Computed values

compound	symmetry	system	method	remark	result	observed
rhombohedral Zr3Ti4N7	R-3m, no. 166	-	r2SCAN+rVV10	-	density of states within about 0.4 eV of the Fermi level 0.370 states/eV per atom	-
ramsdellite-type titanium dioxide	-	Li substitutional on Ti, 1 in every 8 substituted	optB88-vdW	doubtful	calculated widest gap near the Fermi level 1.068 eV	undoped TiO2 (anatase, I41/amd): band gap 3.2 eV
monoclinic ScSbO4	C2/c, no. 15	N substitutional on O (next to 2 Sb and 1 Sc), 1 in every 16 substituted	r2SCAN+rVV10	-	substitution energy 4.83 eV	-
monoclinic Sr2Ga2Ge (010) surface	C2/m, no. 12	thickness t = 4.2 Å	DFT (PBEsol)	-	density of states within about 0.2 eV of the Fermi level 0.773 states/eV per atom	-
trigonal ordered In0.5Ga1.5NAs	P3m1, no. 156	-	r2SCAN meta-GGA	without LO-TO splitting	highest zone-center phonon frequency 614 cm-1	-
tetragonal ordered Cs0.5Rb0.5BaAs0.5Sb0.5	P4mm, no. 99	-	HSE06 hybrid DFT	-	calculated band gap 1.22 eV	-
HfPtGe	Pnma	(001) surface, 7.6 Å film	r2SCAN+rVV10	-	calculated band gap 0.00 eV	-
tetragonal Ag2AlBSe4 (100) surface	I-4, no. 82	thickness t = 14.4 Å	HSE03	-	calculated smallest direct gap 1.496 eV	-
tetragonal TaPdZn2	P4/mmm, no. 123	-	r2SCAN+SOC	-	density of states within about 0.4 eV of the Fermi level 0.407 states/eV per atom	-
tetragonal RbClF	I4/mmm, no. 139	-	DFT-LDA	doubtful: it includes the strain energy of another functional's geometry	formation energy -2.01 eV/atom	-
ZrCoSi	Pnma	-	HSE06 hybrid DFT	-	density of states within about 0.4 eV of the Fermi level 0.456 states/eV per atom	-
triclinic CaMgP2Te5Se	P1, no. 1	-	MACE-MPA-0+D3(BJ) (machine-learned potential)	-	shear modulus (Hill average) 12.18 GPa; Young's modulus (Hill average) 31.12 GPa; highest zone-centre vibration of the computed cell 424.0 cm⁻¹; energy of mixing from CaMgP2Se6 and CaMgP2Te6 in the R3 structure 2.382 meV/atom; Poisson's ratio (Hill average) 0.278	-
tetragonal Pd8Cu (110) surface	I4/mmm, no. 139	thickness t = 11.5 Å	DFT-LDA	-	work function 5.41 eV	-
tetragonal RhPt4Al5 (110) surface	P4/m, no. 83	thickness t = 19.1 Å	r2SCAN meta-GGA	-	mean distance to the nearest neighbour 2.565 Å; distance between the film's outermost nuclei 17.88 Å; shortest distance between two atoms 2.487 Å	-
Ca2RhPt3	R-3m	neutral Ca vacancy, 24-atom cell	HSE12s	-	density of states within about 0.4 eV of the Fermi level 0.359 states/eV per atom	-
orthorhombic bismuth phosphate (BiPO4)	Cmcm, no. 63	(100) facet, thickness t = 3.5 Å	HSE06 hybrid DFT	-	calculated smallest direct gap 4.803 eV	-
hexagonal aluminum diboride (AlB2)	P6/mmm, no. 191	Cu substitutional on Al, 1 in every 18 substituted	MS0	doubtful: it includes the strain energy of another functional's geometry	substitution energy 0.69 eV	-
orthorhombic Ta2MoN3	Pmc2_1, no. 26	-	optPBE-vdW	doubtful: it includes the strain energy of another functional's geometry	formation energy -0.90 eV/atom	-
monoclinic Cs2Cd2SPo2 (010) surface	C2/m, no. 12	thickness t = 4.7 Å	HSE06 hybrid DFT	-	calculated smallest direct gap 2.509 eV	-
tetragonal ordered In0.8Ga0.2N	I-4, no. 82	C substitutional on N (next to 4 In), 1 in every 15 substituted	r2SCAN+D4	doubtful: the moment doesn't fit the electron count, so bands are partly filled on this k-mesh	net spin moment of the cell 0.784 μB; largest spin moment on one atom 0.268 μB	-
orthorhombic ordered ScTe0.25Se0.75	Pmmm, no. 47	neutral O interstitial, 32-site supercell, all Δμ = 0 relative to the elemental phases	r2SCAN+rVV10	-	formation energy -4.31 eV	-
wurtzstannite CZTS	-	-	SOGGA	doubtful: it includes the strain energy of another functional's geometry	formation energy -0.45 eV/atom	Cu2ZnSnS4 (I-4): formation enthalpy -468 kJ/mol (at 298 K, by reaction calorimetry from simple sulphides)
ScSbSe3	R3m	sheet, 1 layer	PET-OMAD-S+D3(BJ) (machine-learned potential)	-	cleavage energy 0.72 J/m2	-
orthorhombic ScAgSe2 (100) surface	P2_12_12_1, no. 19	thickness t = 4.0 Å	r2SCAN meta-GGA	-	ionization energy 6.01 eV	-
B-niobium pentoxide	C2/c, no. 15	-	r2SCAN meta-GGA	-	calculated widest gap near the Fermi level 3.026 eV; calculated gap between filled and empty levels 3.026 eV	Nb2O5 (phase not stated): band gap 3.4 eV (approximate)
monoclinic Ta2Re5	C2/m, no. 12	-	AM05	doubtful: it includes the strain energy of another functional's geometry	formation energy -0.03 eV/atom	-
monoclinic ordered TaPtSi0.25Ge0.75	Cm, no. 8	-	r2SCAN meta-GGA	-	calculated band gap 0.00 eV	-
tetragonal CoPdZn2 (110) surface	P4/mmm, no. 123	thickness t = 6.2 Å	PET-OMat-S (machine-learned potential)	-	surface energy 1.40 J/m2	-
rhombohedral LaNiO3	-	Hf substitutional on La, 1 in every 8 substituted	HSE06 hybrid DFT	doubtful: it includes the strain energy of another functional's geometry	substitution energy -0.41 eV	-
rhombohedral BaSbO3	R-3, no. 148	-	DFT (PBEsol)	-	formation energy -2.16 eV/atom	-
monoclinic ScZr5N6	C2/m, no. 12	-	v2-sregTM	-	density of states within about 0.4 eV of the Fermi level 0.289 states/eV per atom	-
cubic VWMoRu	F-43m, no. 216	-	r2SCAN meta-GGA	-	lattice constant a 6.157 Å	-